{"formula": "Na3MoF6", "sg": "Fm-3m", "case": "at 15 GPa", "xc": "HSE06@PBE", "largest local magnetic moment (spin contribution) [Bohr magnetons]": 2.421}
{"formula": "FePb2TaO6", "sg": "Fm-3m", "case": "-2% biaxial strain in the (111) plane", "xc": "WC", "remark": "doubtful", "largest local magnetic moment (spin contribution) [Bohr magnetons]": 3.969, "observed": "unstrained FePb2TaO6 (alloy, R3m): ordered moment 3.08 μB (for Fe, 10 K, neutron powder diffraction)"}
{"formula": "orthorhombic manganese disulfide", "sg": "Pnnm, No. 58", "xc": "HSE06 hybrid DFT", "largest local magnetic moment (spin contribution) [Bohr magnetons]": 1.300, "observed": "MnS2 (Pa-3): ordered moment 5 μB (for Mn, 4.2 K)"}
{"formula": "monoclinic silver chromite", "sg": "C2/m, No. 12", "case": "-2% biaxial strain in the (100) plane", "xc": "DFT (PBEsol)", "largest local magnetic moment (spin contribution) [Bohr magnetons]": 2.641, "total energy per atom referenced to zero strain [meV/atom]": 7.621, "average in-plane stress (tensile positive) [GPa]": -5.137}
{"formula": "tetragonal VNbO4", "sg": "I-4m2, No. 119", "case": "spins alternating (101) planes", "xc": "DFT (PBEsol)", "largest local magnetic moment (spin contribution) [Bohr magnetons]": 1.227, "energy relative to the solution obtained from ferromagnetic initial spins [meV per V atom]": 59.54}
{"formula": "monoclinic CdMnTe2", "sg": "Cm, No. 8", "xc": "RPBE", "largest local magnetic moment (spin contribution) [Bohr magnetons]": 4.059}
{"formula": "orthorhombic Fe4O3F5", "sg": "Amm2, No. 38", "case": "-2.25% uniaxial strain along [010]", "xc": "DFT (PBEsol)", "largest local magnetic moment (spin contribution) [Bohr magnetons]": 3.739}
{"formula": "monoclinic SrV4O7", "sg": "C2/c, No. 15", "xc": "r2SCAN meta-GGA", "largest local magnetic moment (spin contribution) [Bohr magnetons]": 1.930}
{"formula": "K2NiF4", "sg": "I4/mmm", "xc": "DFT (PBE)", "largest local magnetic moment (spin contribution) [Bohr magnetons]": 1.566, "observed": "ordered moment 2 μB (K2NiF4 type, for Ni)"}
{"formula": "yavapaiite-type BaMoP2O8", "case": "+0.8% biaxial strain in the (001) plane", "xc": "DFT (PBEsol)", "remark": "doubtful: differences from other cells or methods may come from unequal k-meshes, smearings or other settings", "largest local magnetic moment (spin contribution) [Bohr magnetons]": 1.662, "observed": "unstrained BaMoP2O8 (monoclinic yavapaiite-type, C2/m): ordered moment 1.42 μB (for Mo, 1.5 K, neutron powder diffraction)"}
{"formula": "MnSbO3", "sg": "C2/c", "case": "spins alternating (100) planes", "xc": "r2SCAN meta-GGA", "largest local magnetic moment (spin contribution) [Bohr magnetons]": 3.658}
{"formula": "trigonal CoZnO2", "sg": "P3m1, No. 156", "case": "+2.4% biaxial strain in the (0001) plane", "xc": "DFT (PBEsol)", "largest local magnetic moment (spin contribution) [Bohr magnetons]": 2.529, "total energy per atom referenced to zero strain [meV/atom]": 7.388, "average in-plane stress (tensile positive) [GPa]": 3.873}
{"formula": "cubic HfCo2", "sg": "Fd-3m, No. 227", "xc": "DFT (PBEsol)", "largest local magnetic moment (spin contribution) [Bohr magnetons]": 0.162, "polycrystalline transverse sound velocity [km/s]": 2.868, "Debye characteristic temperature from elastic data [K]": 404.9, "observed": "Debye temperature 368 K (from elastic constants)"}
{"formula": "cubic SbNi6PO12", "sg": "F-43m, No. 216", "xc": "r2SCAN meta-GGA", "largest local magnetic moment (spin contribution) [Bohr magnetons]": 1.480}
{"formula": "orthorhombic Sr4FeNbO8", "sg": "Cmmm, No. 65", "xc": "r2SCAN meta-GGA", "largest local magnetic moment (spin contribution) [Bohr magnetons]": 4.120}
{"formula": "monoclinic TiNb2TaO8", "sg": "Pm, No. 6", "case": "+2.4% biaxial strain in the (010) plane", "xc": "DFT (PBE)", "remark": "doubtful", "largest local magnetic moment (spin contribution) [Bohr magnetons]": 0.095, "total energy per atom referenced to zero strain [meV/atom]": 12.26}
{"formula": "rhombohedral CoNiC2O6", "sg": "R-3, No. 148", "case": "+1.6% biaxial strain in the (10-10) plane, other dimensions held", "xc": "DFT (PBE)", "largest local magnetic moment (spin contribution) [Bohr magnetons]": 2.581, "total energy per atom referenced to zero strain [meV/atom]": 3.314, "average in-plane stress (tensile positive) [GPa]": 3.929}
{"formula": "triclinic Mn2SbO5", "sg": "P-1, No. 2", "xc": "r2SCAN meta-GGA", "largest local magnetic moment (spin contribution) [Bohr magnetons]": 3.760}
{"formula": "cadmium chromium sulfide thiospinel", "xc": "PBE+U", "largest local magnetic moment (spin contribution) [Bohr magnetons]": 2.996, "observed": "ordered moment 3 μB (normal cubic spinel, single crystal, for Cr, 2 K, SQUID magnetometry)"}
{"formula": "FePS3", "sg": "C2/m", "case": "+2.25% biaxial strain in the (001) plane", "xc": "DFT-LDA", "largest local magnetic moment (spin contribution) [Bohr magnetons]": 3.522, "observed": "unstrained FePS3 (monoclinic layered, C2/m): ordered moment 4.52 μB (single crystal, for Fe, 2 K, single-crystal neutron diffraction)"}
{"formula": "hexagonal gadolinia", "xc": "PBEsol+U", "largest local magnetic moment (spin contribution) [Bohr magnetons]": 6.996}
{"formula": "tetragonal GdLaB12", "sg": "P4/mmm, No. 123", "xc": "PBE+U", "largest local magnetic moment (spin contribution) [Bohr magnetons]": 6.890}
{"formula": "hexagonal MoVTe4", "sg": "P-6m2, No. 187", "xc": "r2SCAN+rVV10", "largest local magnetic moment (spin contribution) [Bohr magnetons]": 1.203}
{"formula": "chromium vanadate-III", "case": "-1.5% uniaxial strain along [001]", "xc": "HSE06 hybrid DFT", "largest local magnetic moment (spin contribution) [Bohr magnetons]": 2.852, "observed": "unstrained CrVO4 (Cmcm): ordered moment 2.1 μB (powder, for Cr, 4.2 K, low-resolution neutron diffraction)"}